Q: What does PBEsol give for mixed P/CN-terminated Ge(111) (P:CN = 2:1) (remark: counted from the hydrogen-terminated face)?
A: The surface stress change is 3.00 N/m.

Task: estimate the r2SCAN result for BaRh4Ge3 (space group P4/mmm).
Answer: mass density 8.42 g cm⁻³, energy relative to competing phases 21 meV atom⁻¹, atomization energy per atom 5.10 eV/atom and total DOS at the Fermi energy 0.37 per eV per atom

Q: What does r2SCAN give for LaRhGe (space group P4/nmm)?
A: The E_form is -0.93 eV/atom.

Task: estimate the r2SCAN result for LaNi4In (space group Cmmm, No. 65).
Answer: mass density 8.55 g cm⁻³, energy relative to competing phases 25 meV atom⁻¹, atomization energy per atom 4.42 eV/atom and total DOS at the Fermi energy 0.50 per eV per atom

Q: What does NEVPT2 give for La2MgZrO6 (space group P21/c, No. 14)?
A: The Ni(II) ³T2 crystal-field band energy is 1.03 eV, the Ni²⁺ ³T_1(F) absorption band energy is 1.75 eV and the Ni²⁺ ³A_2 → ³T_1(P) transition energy is 3.34 eV.

Q: What does PBEsol interface line-up with HSE06 oxide band edges give for a gate stack of TaC, 1.8 nm of HfO2 and 0.7 nm of interfacial SiO2 with 1 titanium atom(s) incorporated in the cap plane and 2 nitrogen atom(s) in the oxygen plane?
A: The effective workfunction is 4.54 eV.

Q: What does r2SCAN+rVV10 give for the BaSr2Pt3(130) surface (space group Cmcm, No. 63)?
A: The γ_surf is 0.82 J/m².

Q: What does PBE give for the Si(O)(O)–O–Si(O) dimer terminated by F (left) and CH3 (right) at +1% strain?
A: The strain and steric energy is 0.87 eV per dimer and the electron removal energy is 4.82 eV.

Q: What does HSE06 level and multiphonon plus radiative capture, with detailed balance give for the C impurity in Ga30In6N36?
A: The DLTS peak temperature Tm is 518 K.

Task: estimate the PBE result for the (101) surface of CsPt2P2 (space group I4/mmm) (remark: perhaps lowered by a distortion).
Answer: γ_surf 0.13 J/m²

Task: estimate the PBE result for KPt2Si2 (space group I4/mmm, No. 139).
Answer: mass density 8.21 g cm⁻³, atomization energy per atom 4.70 eV/atom and total DOS at the Fermi energy 0.44 per eV per atom

Task: estimate the PBE result for CuBe2 (space group Fd-3m, No. 227).
Answer: mass density 5.02 g cm⁻³, energy relative to competing phases -33 meV atom⁻¹, atomization energy per atom 3.80 eV/atom and total DOS at the Fermi energy 0.15 per eV per atom

Q: What does HSE06 give for TaSbO4 (space group C2/c, No. 15)?
A: The calculated Eg (direct) is 3.54 eV.
In the lab, TaSbO4 (Pna21) shows a band gap of 3.7 eV (powder, diffuse reflectance).

Task: estimate the r2SCAN result for Y2Si4CN6 (space group P63, No. 173).
Answer: E_form -1.38 eV/atom

Q: What does r2SCAN give for MgNiGa2 (space group Cmcm)?
A: The net spin moment is 0.00 Bohr magnetons per atom.

Q: What does r2SCAN+rVV10 give for the CdSb2O6(10-10) surface (space group P-31c, No. 163)?
A: The γ_surf is 1.69 J/m².

Q: What does r2SCAN give for lanthanum dialuminide (LaAl2) (space group P6/mmm, No. 191)?
A: The E_form is -0.51 eV/atom.
In experiments on LaAl2 (Fd-3m), the formation enthalpy is -0.52 eV/atom (298 K).

Q: What does r2SCAN give for Ba2WO5 (space group Pnma, No. 62)?
A: The mass density is 7.28 g cm⁻³, the energy relative to competing phases is -23 meV atom⁻¹ and the atomization energy per atom is 6.23 eV/atom.

Q: What does r2SCAN give for SrIr2Ge2 (space group I4/mmm)?
A: The E_form is -0.72 eV/atom.

Q: What does r2SCAN+rVV10 give for KGeSiH (space group P3m1, No. 156)?
A: The calculated band gap is 1.86 eV.

Task: estimate the VASP (PBEsol with hybrid band edges) result for a 4H-SiC crystal grown in hydrogen (10^−1 bar, 2100 °C, anion share 1) with Al incorporated at 10^18.4 cm⁻³ and then heat-treated at 1200 °C (remark: hydrogen from H2 or its compound with the anion, whichever gives it the lower chemical potential; in holes, at the solubility limit).
Answer: log10 doping limit (cm⁻³) 17.86

Q: What does r2SCAN+U give for KCuMn2O6 (space group P-31m, No. 162)?
A: The mass density is 3.75 g cm⁻³ and the energy relative to competing phases is -52 meV atom⁻¹.

Task: estimate the r2SCAN+rVV10 result for the LaPd3Se4(110) surface (space group Pm-3n, No. 223) (alternative termination).
Answer: γ_surf 0.85 J/m²

Task: estimate the VASP (mBJ) result for an Al2AsP region 1 µm thick with a doping level of 1 × 10¹⁵ cm⁻³ (remark: an upper limit).
Answer: log10(J_tunnel) at VBR -20 A/cm²